Crystal & Space group & System & experimental value & Functional & Remark & Result \\
\hline
rhombohedral molybdenum disulfide & - & sheared by +2.4% between the [1$\bar{1}$00] and [0001] axes & unstrained MoS2 (P63/mmc): highest zone-centre phonon 470 cm⁻¹ (300 K, infrared reflectivity) & rVV10 & without LO-TO splitting & maximum zone-center phonon frequency (no LO-TO splitting) 441 cm^-1 \\
Al$_{3}$Bi$_{3}$Cd$_{2}$Te$_{3}$Zn & Cm & - & - & r2SCAN+D3(BJ)-ATM & - & CBM effective mass 0.04 m_0 \\
AuIn$_{2}$LuO$_{6}$ & P$\bar{1}$ & - & - & HSE & - & bulk modulus B$_{0}$ 116 GPa \\
Hg$_{2}$S$_{5}$SeZn$_{4}$ & R3m & - & - & r2SCAN+D3(BJ)+SOC & doubtful: it includes the strain energy of another functional's geometry & ΔE$_{f}$ -0.7 eV per atom \\
Au$_{8}$Cu$_{3}$Mn & C2/m & - & - & GGA-PBEsol & - & net magnetization 0.4 μ_B/atom \\
CCaMnO$_{6}$Si & R3 & - & - & r²SCAN & - & average volume per atom 12 Å³/atom \\
CaNi$_{2}$Zr$_{2}$ & I4/mmm & with the lattice vectors of CaZr$_{2}$Ir$_{2}$ & - & r²SCAN & without LO-TO splitting & maximum zone-center phonon frequency (no LO-TO splitting) 201 cm^-1 \\
Ru4NiPdAl4 & Amm2 & -0.5% uniaxial strain along [001] & - & GGA-PBEsol & without LO-TO splitting & maximum zone-center phonon frequency (no LO-TO splitting) 371 cm^-1 \\
AuCu$_{3}$Li$_{2}$ & P4/mmm & - & - & DFT-LDA & - & electronic density of states near the Fermi level (within about 0.2 eV) 0.301 states/eV per atom \\
AlKSe$_{2}$ & I$\bar{4}$2d & - & - & GGA-PBEsol & - & maximum phonon frequency at Γ (simulation cell) 374.9 cm^-1 \\
CdLi$_{2}$Se$_{3}$SiTe & Cm & - & - & r²SCAN & - & reciprocal of the direction-averaged inverse hole effective mass 1.012 m_0 \\
Po$_{2}$SSeZn$_{4}$ & I$\bar{4}$ & - & - & r²SCAN & - & lowest zone-center optical phonon frequency (negative if imaginary) 52.37 cm^-1 \\
CdPb$_{3}$STe$_{3}$ & R3m & - & - & r²SCAN & - & lowest zone-center optical phonon frequency (negative if imaginary) 31.67 cm^-1 \\
Ag$_{4}$Cl$_{5}$Na & I4/mmm & - & - & PET-MAD-S 1.6+D3(BJ) (machine-learned potential) & without LO-TO splitting & maximum zone-center phonon frequency (no LO-TO splitting) 208 cm^-1 \\
FeMnNb$_{4}$Ta$_{4}$ & Cmmm & +2.4% [010] uniaxial strain & - & MGGAC & - & electronic density of states near the Fermi level (within about 0.2 eV) 0.661 states/eV per atom \\
A15 AuNb$_{3}$ & - & - & - & HISS & - & lowest zone-center optical phonon frequency (negative if imaginary) -45.05 cm^-1 \\
BaMg2N2 & P-3m1 & at 3 GPa & - & DFT-LDA & - & theoretical smallest valence-to-conduction band gap at the same k-point 1.196 eV \\
AgLaNiZn & R3m & - & - & r²SCAN & - & electronic density of states near the Fermi level (within about 0.2 eV) 0.610 states/eV per atom; mean Fermi velocity ⟨v$_{F}$⟩ 4.362 10⁵ m/s; orientationally averaged unscreened plasma frequency 4.462 eV; free-carrier plasma energy in the ab plane 4.987 eV; Drude plasma frequency for light polarized along c 3.160 eV; direction-averaged ρλ 13.71 10⁻¹⁶ Ω m² \\
CoW & Pmma & +0.75% biaxial strain parallel to (001) & - & PET-MAD-S 1.6 (machine-learned potential) & - & average volume per atom 13 Å³/atom \\
Sc$_{3}$SeTe$_{2}$ & P$\bar{3}$m1 & uniaxial [0001] strain of -4.5%, laterally clamped & - & GGA-PBEsol & - & lowest zone-center optical phonon frequency (negative if imaginary) 109.9 cm^-1 \\
S$_{5}$Sn$_{4}$Sr & Immm & - & - & GGA-PBEsol & - & ΔE$_{f}$ -0.8 eV per atom \\
AuMgTa$_{2}$ & P4/mmm & - & - & rVV10 & - & electronic density of states near the Fermi level (within about 0.2 eV) 0.733 states/eV per atom; mean Fermi velocity ⟨v$_{F}$⟩ 4.494 10⁵ m/s \\
Ba2ICl3 & Cm & - & - & r2SCAN+rVV10 & - & ΔE$_{f}$ -2.8 eV per atom \\
Mg2Sc2Cu & I4/mmm & -0.5% uniaxial strain along [100] & - & r²SCAN & - & electronic density of states near the Fermi level (within about 0.2 eV) 0.645 states/eV per atom \\